According to PBEsol, trigonal lead aluminum zirconium oxide PbAl2ZrO6 (P-3m1, #164) has a theoretical Eg (direct) of 1.224 eV.
At the HSE06 level, monoclinic ordered Hf0.5Zr0.5O2 (P21/m, #11) shows a theoretical Eg (direct) of 6.128 eV.
At the HSE06 level, cubic ordered Mg0.75Hg0.25S (P-43m, #215) (at 2 GPa) shows a theoretical Eg (direct) of 3.105 eV.
At the PBEsol level, tetragonal Hg2Mg2Se3Te (P-4m2, #115) (-1.6% (100) biaxial strain) (remark: doubtful: the gap is so narrow that the bands may be crossed or inverted) shows a theoretical Eg (direct) of 0.142 eV.
Measurements on SrTe (Fm-3m) find a smallest direct gap of 3.6 eV (optical spectroscopy). According to PBEsol, hexagonal SrTe (strontium monotelluride) (P63/mmc, #194) has a theoretical Eg (direct) of 1.913 eV.
At the r2SCAN level, Mg2Cd2STe3 (Cm) shows a theoretical Eg (direct) of 1.736 eV.
According to HSE06, hexagonal potassium cadmium phosphide KCdP (P63/mmc, #194) has a theoretical Eg (direct) of 0.967 eV.
At the sX-LDA level, PbBi2S4 (R-3m) shows a theoretical Eg (direct) of 1.025 eV.
As measured, unstrained SnO2 (rutile, P42/mnm) has a band gap of 3.6 eV (single crystal). At the HSE06 level, rutile SnO2 (P42/mnm) (-3% uniaxial strain along [001]) shows a theoretical Eg (direct) of 3.125 eV, a strain energy of 12.61 meV per atom and a uniaxial stress σ (positive in tension) of -11.07 GPa.
At the HSE06 level, triclinic CuInPbTe3Se (P1, #1) (remark: doubtful) shows a theoretical Eg (direct) of 0.371 eV.
According to DD-PBE0, tetragonal Sr4SbPBr2 (I-4m2, #119) (at 1 GPa) has a theoretical Eg (direct) of 2.036 eV.
According to HSE06, cubic Sr2AlNbO6 (strontium aluminum niobate) (Fm-3m, #225) (+1% (111) biaxial strain) has a theoretical Eg (direct) of 4.517 eV, a strain energy of 2.690 meV per atom and a direction-averaged in-plane stress σip (positive for tension) of 3.919 GPa.
At the HSE06 level, FrLiHgS2 (I-4m2) (+1.5% shear strain between [110] and [001]) shows a theoretical Eg (direct) of 2.062 eV.
As measured, GaAlO3 (alloy, R-3c) has a band gap of 6.45 eV (film, XPS energy-loss onset). According to r2SCANh, monoclinic gallium aluminum oxide GaAlO3 (P21/m, #11) has a theoretical Eg (direct) of 5.132 eV.
According to DD-r2SCANH, hexagonal HfSiC2 (P63mc, #186) has a theoretical Eg (direct) of 1.862 eV.
At the HSE06 level, Ga7P3As2Sb2 (R3m) shows a theoretical Eg (direct) of 0.314 eV and a hole effective mass (harmonic mean over directions) of 0.187 mₑ.
When CdSe0.2Te0.8 (alloy, F-43m) is measured, the band gap is 1.43 eV (photoluminescence). According to HSE06, rhombohedral ordered CdSe0.2Te0.8 (R3m, #160) has a theoretical Eg (direct) of 1.237 eV.
According to HSE06, tetragonal Ba2Mg2As2O (I4/mmm, #139) has a theoretical Eg (direct) of 1.024 eV.
According to BLYP+U, trigonal magnesium mercury zinc telluride MgHg2Zn3Te6 (P3m1, #156) (-3.6% strain along the [0001] axis, no transverse cell relaxation) has a theoretical Eg (direct) of 0.169 eV.
According to WC, ScAlN2 (P-4m2) (+2% biaxial strain in the (001) plane) has a theoretical Eg (direct) of 2.759 eV.
According to HSE06, monoclinic Cd3In3P3Se2S (Cm, #8) (at 1 GPa) has a theoretical Eg (direct) of 1.495 eV.
According to DSH, Mg3ZnSeTe3 (Cm) (-1.5% biaxial strain in the (100) plane) has a theoretical Eg (direct) of 3.122 eV.
At the GW (G₀W₀@r2SCAN) level, trigonal SnZr3SSe7 (P3m1, #156) shows a theoretical Eg (direct) of 1.808 eV.
At the PBE0-1/3 level, CdGa2PbAs4 (I-42m) shows a theoretical Eg (direct) of 1.198 eV.
At the MGGAC level, trigonal Hf2CN4 (P-3m1, #164) ([0001] axis strained uniaxially by +2%) shows a theoretical Eg (direct) of 3.418 eV.
According to r2SCAN50, Sr2SnI6 (C2/m) (-1.5% biaxial strain in the (001) plane) has a theoretical Eg (direct) of 5.361 eV.
At the revPBE0 level, monoclinic CdZn3Se2Te2 (Cm, #8) (+3.6% (001) biaxial strain) shows a theoretical Eg (direct) of 2.002 eV.
At the PBEsol level, monoclinic CsRbAs2F8 (C2, #5) shows a theoretical Eg (direct) of 4.769 eV.
At the r2SCAN+rVV10 level, MgMoSe4 (C2/c) (+3% biaxial strain in the (010) plane, other dimensions held) shows a theoretical Eg (direct) of 0.336 eV.
In the lab, ZnGeAs2 (I-42d) shows a band gap of 1.15 eV (chalcopyrite, 300 K). At the LDA level, chalcopyrite zinc germanium diarsenide shows a theoretical Eg (direct) of 0.277 eV.
At the DD-RSH-CAM+SOC level, rhombohedral lithium scandium lead oxide LiScPb2O6 (R3, #146) ([11-20] axis strained uniaxially by +1.6%) shows a theoretical Eg (direct) of 2.816 eV.
According to HSE06, rhombohedral lithium silver chloride Li4AgCl5 (R3m, #160) ([1-100] axis strained uniaxially by -2%) has a theoretical Eg (direct) of 4.205 eV.